tetragonal CsMg4P2As (space group P4/mmm) by r2SCAN -> calculated minimum vertical band gap 1.830 eV
tetragonal TiCu3Zn4 (space group P4/mmm) by SevenNet-l3i5 (machine-learned potential) (remark: doubtful: it relaxed to a cell whose proportions differ from the given one's by over 8%) -> c44 43.55 GPa, Poisson's ratio (Hill) 0.392, longitudinal wave velocity of the polycrystalline aggregate 4.494 km s⁻¹, vt (polycrystal) 1.893 km s⁻¹, θD from elastic constants 265.3 K
CuAu-ordered CuInS2 (space group P-4m2) by HSE06 -> calculated minimum vertical band gap 1.165 eV [experiment: CuInS2 (chalcopyrite, I-42d): band gap 1.5 eV]
tetragonal TaMn2Ga (space group P4/mmm) by PBEsol+SOC -> net spin moment 0.60 μ_B/atom
cubic HfV4W (space group F-43m) by r2SCAN (remark: doubtful) -> electrical resistivity at 300 K 159.5 micro-ohm cm
tetragonal BaPdAlSi2 (space group I-4m2) by PBEsol -> bulk elastic modulus 88 GPa
rhombohedral ordered Cd0.4Hg0.6Se (space group R3m) by r2SCAN -> volume per atom 29.3 Å3/atom
Nb6C2ON3 (space group Cm) by SevenNet-l3i5 (machine-learned potential) (remark: without LO-TO splitting) -> highest Γ-point phonon frequency 690 1/cm
rhombohedral manganese disulphide (space group R-3m), +3.6% (0001) biaxial strain by rVV10 -> volume per atom 20.7 Å3/atom [experiment: unstrained MnS2 (Pa-3): volume 18.76 Å³/atom (diffraction)]
orthorhombic ordered MgZn0.5Cd0.5PtO4 (space group Imm2), -0.5% [010] uniaxial strain by PBEsol (remark: without LO-TO splitting) -> highest Γ-point phonon frequency 671 1/cm
Pb2HgSnS4 (space group Pmm2) by PBEsol -> enthalpy of formation -0.40 eV per atom
hexagonal ordered Ge0.5Si0.5C (space group P-6m2), +0.5% [1-100] uniaxial strain by LDA -> calculated bandgap energy 1.49 eV
AgNCO (space group Cmcm), -1% biaxial strain in the (100) plane by HSE06+D3 (remark: doubtful: it relaxed to a cell whose proportions differ from the given one's by over 8%) -> calculated minimum vertical band gap 3.818 eV, E(ε) − E(0) 0.199 meV atom⁻¹, average in-plane stress (tensile positive) -0.281 GPa
monoclinic YInSi2O7 (space group C2) by TASK (remark: doubtful) -> hole effective mass mh* harmonically averaged over directions 2.906 mₑ
cubic TiRu3C (space group Pm-3m) by r2SCAN -> lowest zone-center optical phonon frequency (negative if imaginary) 103.7 1/cm, λ 0.242, electron mean free path at 300 K 10.64 nm
YRuZnSi2 (space group I-4m2) by PBEsol -> c33 220.1 GPa, c44 73.16 GPa, directionally averaged bare plasma frequency 3.613 eV, free-carrier plasma energy in the ab plane 3.301 eV, bare c-axis plasma frequency ωp,c 4.167 eV, mean ρ0 × λ over crystal directions 13.25 10⁻¹⁶ Ω m²
Ge2Sn2SSe3 (space group Pmm2) by HISS -> volume per atom 25.0 Å3/atom
monoclinic Rb2NaInI4 (space group P2/m), +0.75% (100) biaxial strain by r2SCAN -> longest Rb–neighbour distance in the first coordination sphere 3.744 angstrom, strain perpendicular to the (100) plane -0.908 %
Ba2CuN2 (space group I4/mmm) by HSE06 -> calculated bandgap energy 0.00 eV
CaGa2P2O7 (space group R32) by MACE-MPA-0 (machine-learned potential) -> lowest zone-center optical phonon frequency (negative if imaginary) -42.48 1/cm
tetragonal W3Si2 (space group P4/mbm) by PBEsol -> volume per atom 14.2 Å3/atom
cubic ordered Sr0.75Ca0.25O (space group P-43m) by HSE06+BSE -> n_BSE(589 nm) 1.933
AuCOBr (space group Pmmn) by LDA (remark: doubtful: it relaxed to a cell whose proportions differ from the given one's by over 8%; without LO-TO splitting) -> highest Γ-point phonon frequency 2151 1/cm
orthorhombic SrLaSi2 (space group Pmc21) by WC -> calculated bandgap energy 0.00 eV
rhombohedral ordered Zn0.25Cd0.75Se0.25Te0.75 (space group R3m) by r2SCAN -> CBM effective mass 0.10 mₑ
orthorhombic ordered Mg0.4Zn0.6Se0.8Te0.2 (space group Imm2), under an applied pressure of 2 GPa by r2SCAN -> longest Zn–neighbour distance in the first coordination sphere 2.584 angstrom, volumetric change -3.324 %
hexagonal CaPtCu4 (space group P-6m2) by r2SCAN -> DOS within ~0.2 eV of EF 0.280 states/eV per atom, directionally averaged bare plasma frequency 4.918 eV, free-carrier plasma energy in the ab plane 4.731 eV, bare c-axis plasma frequency ωp,c 5.271 eV, mean ρ0 × λ over crystal directions 14.83 10⁻¹⁶ Ω m², basal-plane resistivity scaling figure of merit (ρ0λ) 15.99 10⁻¹⁶ Ω m²
LiNbO3-type lithium metatantalate, +1.5% (0001) biaxial strain by PBEsol -> volume per atom 10.7 Å3/atom [experiment: unstrained LiTaO3 (R3c): volume 10.56 Å³/atom (diffraction)]
Si3GeSn2 (space group P3m1), -2.25% biaxial strain in the (0001) plane, other dimensions held by vdW-DF3-opt2 -> DOS within ~0.2 eV of EF 0.029 states/eV per atom, E(ε) − E(0) 13.51 meV atom⁻¹, average in-plane stress (tensile positive) -3.828 GPa
orthorhombic ordered Zn0.5Cd0.5S (space group Pmc21) by PBEsol -> frequency of the highest optical mode at Γ in the computed cell 323.9 1/cm, mixing energy relative to CdS and ZnS in the P63mc structure 10.10 meV atom⁻¹
tetragonal VPd2Ni (space group P4/mmm), in the VPd2Au lattice by PBEsol+SOC -> DOS within ~0.2 eV of EF 1.653 states/eV per atom, highest spin moment of any atom 0.006 Bohr magnetons
trigonal YSc4AlN6 (space group P-3m1) by PBEsol (remark: without LO-TO splitting) -> highest Γ-point phonon frequency 660 1/cm